Computed values

We ran DFT (LDA) on the (100) surface of Zr2Ti2BiSb (I4mm) (6.0 Å film) and found that its E_vac − EF is 3.5 eV.
We ran DFT-PBEsol on the Ge_In defect in wolframite-type InVO4 (P2/c) (1 in 4) and found that its cell spin magnetic moment is 1 μB and its largest atomic spin magnetic moment is 0.324 μB.
We ran DFT-r2SCAN on CsCl-type RuSi (Pm-3m) and found that its density of states N(E) averaged over approximately EF ± 0.4 eV is 0.135 states/eV per atom.
When the (001) surface of SnO2 (Pnma) (5.6 Å film) is calculated with r2SCAN+D3(BJ), the valence band maximum below the vacuum level is 8.2 eV. Measurements on SnO2 (rutile, P42/mnm) find an ionisation energy of 8.5 eV.
We ran DFT (LDA) on a neutral N interstitial in Pd5AuCu2 (I4/mmm) (32-atom cell, from the pure elements) (remark: doubtful: it includes the strain energy of another functional's geometry) and found that its formation energy is 0.8 eV.
When the (001) surface of FeZn2 (Cmcm) (12.6 Å film) is calculated with DFT-HSE06, the total magnetic moment per atom is 0.9 μB per atom.
When the (101) surface of Fe3B2 (P4/mbm) (5.0 Å film) is calculated with DFT-HSE06, the total magnetic moment per atom is 1.6 μB per atom.
We ran DFT-r2SCAN on the (100) surface of FrCdP (P4/nmm) (11.2 Å film) and found that its valence band maximum below the vacuum level is 3.0 eV.
When a (11-20)-oriented slab of MgCuAs (about 8 Å thick (on the ordered crystal's own axes), with Hg for the outermost Mg) is calculated with DFT-PBEsol, the average distance from each atom to its closest neighbor is 2.476 Å, the separation of the outermost nuclei along the surface normal is 7.052 Å and the shortest interatomic distance between a substituted site and the remainder of the film is 2.684 Å.
When a neutral Al vacancy (next to 6 Al, 2 Co, 4 Ni and 2 Ru) in Ru3CoNi2Al6 (Amm2) (24-atom cell, from the pure elements) is calculated with DFT-r2SCAN, the formation energy is 3.9 eV.
When the (100) surface of Pd2NiF8 (C2/m) (4.5 Å film) is calculated with DFT-PBEsol (remark: not the ground state; doubtful), the surface energy is 0.7 J m-2.
When the v_O⁰ defect (next to 1 Pd) in Ra2PdO3 (Immm) (30-atom cell, from the pure elements) is calculated with BEEF-vdW (remark: doubtful: it includes the strain energy of another functional's geometry), the formation energy is 3.3 eV.
When the (110) surface of rocksalt AmP (8.0 Å film) is calculated with DFT-PBEsol, the surface energy is 1.4 J m-2.
We ran r2SCAN+rVV10 on Fe2Pt2Ni5 (C2/m) and found that its density of states N(E) averaged over approximately EF ± 0.2 eV is 0.795 states/eV per atom, its spin polarization P close to the Fermi level is -61.81 % and its largest atomic spin magnetic moment is 3.165 μB.
When Sn substituting for Sb in YCd2SbO6 (R3) (1 in 4) is calculated with DFT-HSE06, the substitution energy E_sub is 2.4 eV.
We ran MACE-MPA-0 (machine-learned potential) on Na5Cl4Br (C2/m) and found that its ΔEf is -1.9 eV atom⁻¹.